DFT results

rev-vdW-DF2 predicts that monoclinic SbAs (antimony arsenide) (C2/c, monoclinic) has a volume of 27 Å³/atom. In the lab, SbAs (R-3m) shows a volume of 25.35 Å³/atom (diffraction).
r2SCAN+D3(BJ) predicts that triclinic C18H10Cl2O2S2 (P-1, triclinic) (external pressure of 4 GPa) has a volume of 9 Å³/atom. In experiments on C18H10Cl2O2S2 (P-1) at ambient pressure, the volume is 11.20 Å³/atom (130 K, diffraction).
PBEsol predicts that monoclinic TaBiBa2O6 (under biaxial strain of -1.5% in the (010) plane) has a volume of 15 Å³/atom.
PET-MAD-S 1.6 (machine-learned potential) gives orthorhombic Bi3TlCs4 (Pmm2, orthorhombic) a volume of 52 Å³/atom.
rVV10 predicts that triclinic C7H8O2Te (P-1, triclinic) (+0.75% axial strain in the [010] direction) has a volume of 11 Å³/atom.
r2SCAN predicts that rorisite (CaFCl) (P4/nmm) (-1.2% biaxial strain in the (001) plane) has a volume of 17 Å³/atom. In experiments on unstrained CaFCl (P4/nmm), the volume is 17.23 Å³/atom (diffraction).
r2SCAN+rVV10 predicts that rhombohedral Sb4S3 (R-3m, rhombohedral) (under biaxial strain of -1% in the (0001) plane) has a volume of 26 Å³/atom.
r2SCAN predicts that tetragonal In5Pd (P4/mmm, tetragonal) (-1.5% axial strain in the [110] direction) has a volume of 25 Å³/atom.
MACE-MPA-0 (machine-learned potential) gives ZrS (P4/nmm) (+2% uniaxial strain along [100]) a volume of 18 Å³/atom. In experiments on unstrained ZrS (P4/nmm), the volume is 19.88 Å³/atom (diffraction).
PET-MAD-S 1.6 (machine-learned potential) predicts that V2MoO8 (Cmm2) (+1.5% uniaxial strain along [100]) has a volume of 13 Å³/atom. In the lab, unstrained V2MoO8 (Cmm2) shows a volume of 13.18 Å³/atom (diffraction).
LDA predicts that hexagonal BiAgCa (P6_3mc, hexagonal) has a volume of 25 Å³/atom.
PBEsol gives Rh2CoSn (I4/mmm) a volume of 14 Å³/atom.
r2SCAN predicts that rhombohedral Si5CSn4 (R3m, rhombohedral) (under biaxial strain of +1% in the (11-20) plane) has a volume of 24 Å³/atom.
MACE-MPA-0 (machine-learned potential) predicts that tetragonal CoMnP (P4/nmm, tetragonal) has a volume of 12 Å³/atom. In experiments on CoMnP (Pnma), the volume is 11.64 Å³/atom (diffraction).
SevenNet-l3i5 (machine-learned potential) gives In6AlAs6P (R3m) a volume of 28 Å³/atom.
PBEsol predicts that cubic GaRu3 (Pm-3m, cubic) has a volume of 14 Å³/atom.
rigid-ion Morse (force field) gives tetragonal MnMg7O8 (P4/mmm, tetragonal) a volume of 10 Å³/atom.
r2SCAN gives cubic BiBa2PO6 (Fm-3m, cubic) a volume of 14 Å³/atom.
PBEsol predicts that tetragonal PtCeSi (I4_1md, tetragonal) has a volume of 20 Å³/atom.
SG4 predicts that trigonal In2Ni3 (P-3m1, trigonal) has a volume of 15 Å³/atom.
SevenNet-l3i5 (machine-learned potential) gives trigonal In2CuCoNi2 (P3m1, trigonal) (under biaxial strain of -3% in the (0001) plane) a volume of 14 Å³/atom.
N12 gives cubic AuW2Se4 (Fd-3m, cubic) a volume of 21 Å³/atom.
PET-OMat-S (machine-learned potential) predicts that Pd5AuBi4 (Immm) (at 8 GPa) has a volume of 20 Å³/atom.
SevenNet-l3i5 (machine-learned potential) gives monoclinic Pt3Rh3IrFe2 (Cm, monoclinic) (remark: not the ground state) a volume of 14 Å³/atom.
rVV10 predicts that triclinic C6H6N4O2 (P-1, triclinic) (under biaxial strain of +1.5% in the (001) plane) has a volume of 9 Å³/atom. Measurements on unstrained C6H6N4O2 (P-1) find a volume of 9.31 Å³/atom (153 K, diffraction).
LDA predicts that rhombohedral SnSTe (R-3m, rhombohedral) has a volume of 25 Å³/atom.
PBEsol gives tetragonal ordered Ta3W0.5Mo0.5 (I4/mmm, tetragonal) (under biaxial strain of +0.5% in the (110) plane) a volume of 17 Å³/atom.
HSE06 gives tetragonal TaCa2O4 (I4/mmm, tetragonal) a volume of 13 Å³/atom.
r2SCAN+D3(BJ) predicts that C8H20AsLiO4 (C2/c) (remark: doubtful: two programs disagree under rVV10) has a volume of 9 Å³/atom.
PBEsol predicts that Cd2NiC10N4O8H14Cl4 (P-1) has a volume of 12 Å³/atom.
PET-OMat-S (machine-learned potential) predicts that tetragonal AlSe (aluminum monoselenide) (I4/mmm, tetragonal) has a volume of 20 Å³/atom.
r2SCAN gives orthorhombic Sn3Y (Cmcm, orthorhombic) (external pressure of 2 GPa) a volume of 26 Å³/atom.